Calculated properties

Formula & Symmetry & System & Functional & Remark & Result & experimental value \\
\hline
monoclinic Bi2CdMnO6 & C2/c & - & r2SCAN+U & - & ρ 8.74 g cm⁻³; energy above the convex hull of competing phases 16 meV atom⁻¹ & - \\
orthorhombic NaRhBi & Pnma & - & r2SCAN+rVV10 & - & computed bandgap 0.00 eV & - \\
trigonal SrCrReO6 & P312 & temperature: 300, mass of: Re, mass: 52.0 & Boltzmann equation in r2SCAN, with Re's mass set to 52 & without scattering by spins & κL along b at room temperature (r2SCAN, phonon BTE, modified mass for one element) 5.85 W m-1 K-1; c-axis lattice thermal conductivity at room temperature from the Boltzmann transport equation in r2SCAN with the atomic mass of one element altered 3.49 W m-1 K-1 & - \\
trigonal GaTiO3 & P-31m & - & DFT-HSE06 & - & computed bandgap 2.70 eV & - \\
GdAlO3 perovskite & Pnma & - & DFT-r2SCAN & - & V/N 10.4 Å^3/atom & volume 10.38 Å³/atom (295 K, diffraction) \\
rhombohedral Ag6InF12 & R-3 & - & DFT-HSE06 & - & computed bandgap 0.34 eV & - \\
rhombohedral CdZnSeS & R3m & - & phonons at Γ and the response to a field (r2SCAN) & - & static dielectric constant used in AMSET 9.9; effective polar-optical-phonon (POP) energy 32 meV & - \\
orthorhombic Ti4AlN2 & Cmcm & - & DFT-r2SCAN & - & ρ 4.67 g cm⁻³; energy above the convex hull of competing phases 73 meV atom⁻¹; E_coh 5.85 eV per atom; density of states at the Fermi level 0.46 per eV per atom & - \\
tetragonal Ca3Pd2 & I4/mmm & - & r2SCAN+rVV10 & - & transport spin polarization (negative if minority spins dominate) 0.00 %; Fermi velocity (RMS average) 6.11 10⁵ m/s; lowest intraband plasma frequency over all polarization directions 3.65 eV; ρ0λ 21.3 10⁻¹⁶ Ω m²; resistivity–mean free path product along the most favorable axis 19.1 10⁻¹⁶ Ω m²; resistivity times electron mean free path along the axis where the product is largest 22.6 10⁻¹⁶ Ω m² & - \\
Ti5Al2C2N & R-3m & - & DFT-r2SCAN & - & V/N 12.9 Å^3/atom & - \\
orthorhombic KFeF4 & Cmcm & element: Fe & r2SCAN+U+V & - & average Hubbard interaction ⟨U⟩ by the linear-response (LR) method at the r2SCAN level 4.28 eV; mean linear-response V (metal–ligand, r2SCAN) 1.13 eV & - \\
hexagonal GdZnGa & P63/mmc & (10-13) surface & DFT-r2SCAN & - & electron work function 3.43 eV & - \\
triclinic PdV2O6 & P-1 & - & r2SCAN+U & - & ρ 4.91 g cm⁻³; energy above the convex hull of competing phases 19 meV atom⁻¹ & - \\
SrY2O4 & Pnma & - & DFT-r2SCAN & - & B0 121 GPa & - \\
rhombohedral Mg4ZnSe5 & R3m & temperature: 300 & DFT-PBEsol & - & PBEsol phonon thermal conductivity in the c direction at room temperature from the Boltzmann transport equation 8.65 W m-1 K-1 & - \\
tetragonal La4Ni3O10 & I4/mmm & (110) surface & DFT-r2SCAN & - & electron work function 5.06 eV & - \\
trigonal In2MoO6 & P321 & - & r2SCAN+rVV10 & - & ΔHf -1.97 eV per atom & - \\
spinel MgSc2Se4 & - & - & a model fitted to full electron-phonon transport (PBEsol, on bands fitted to HSE06's, with spin-orbit coupling) & - & maximum p-type power factor (direction-averaged, from a model fitted to full matrix elements) 5.6 μW/(cm K²) & - \\
tetragonal YbSe2 & I4/mcm & - & DFT-r2SCAN & - & ΔHf -1.50 eV per atom & - \\
ScTi2Sn & Cmcm & (010) surface & DFT-r2SCAN & - & surface energy γ 0.85 J m⁻² & - \\
monoclinic Y6As5S & C2/m & - & DFT-r2SCAN & - & ΔHf -1.93 eV per atom & - \\
In5SnSb3Te & P1 & - & DFT-HSE06 & - & computed Eg (direct) 0.21 eV & - \\
tetragonal CaHgZn2O4 & I-42m & - & DFT-HSE06 & - & computed bandgap 2.03 eV & - \\
Ag2CdGeTe4 & I-4 & - & HSEsol & - & magnetic moment 0.00 μB per atom & - \\
monoclinic MgFe2Mo2O8Cl2 & C2/m & - & DFT-HSE06 & - & computed bandgap 2.54 eV & - \\
Cu2V2O7 & Fdd2 & - & DFT-r2SCAN & - & ΔHf -1.88 eV per atom & - \\
BiIn2O5 & C2/c & (11-2) surface & DFT-r2SCAN & - & electron work function 5.76 eV & - \\
AgZn2InTe4 & I-42m & - & r2SCAN+rVV10 & - & electron DOS mass 0.10 m_0; valence-band DOS effective mass 1.08 m_0; minimum energy separation to the next conduction band for states near the CBM 1.19 eV; minimum directional electron effective mass 0.10 m_0; m*e along the heaviest axis 0.11 m_0; magnitude of the exchange splitting of the conduction band edge 0.00 eV & - \\
Ba2SrTi3O9 & Cmm2 & - & DFT-r2SCAN & - & ΔHf -3.42 eV per atom & - \\
orthorhombic Y3HgTe2 & Immm & - & linear response in r2SCAN & - & electron-phonon coupling constant λ 0.25 & - \\
NASICON-type Ti2(PO4)3 & - & - & DFT-HSE06 & - & ΔHf -2.50 eV per atom & - \\
SrZnOSe & P63mc & temperature: 600, bands: hse06, carriers: holes, doping: 19 & strained cells' stresses (r2SCAN+rVV10) & - & longitudinal modulus M passed to AMSET 108 GPa & - \\